{"compound": "SrHgSnS4", "space_group": "Ama2", "method": "hybrid DFT (HSE06)", "calculated VBM–CBM gap [eV]": 2.7, "experimental value": "band gap = 2.72 eV (powder)"}
{"compound": "Ca2CdSnS4", "space_group": "#25", "system": "gap: HSE06, wavelength: 589, thickness: 500", "method": "r²SCAN with independent particles and HSE06's gap, at long wavelengths", "independent-particle refractive index in the long-wavelength limit": 2.89, "Δn(ω→0) in the IPA": 0.066}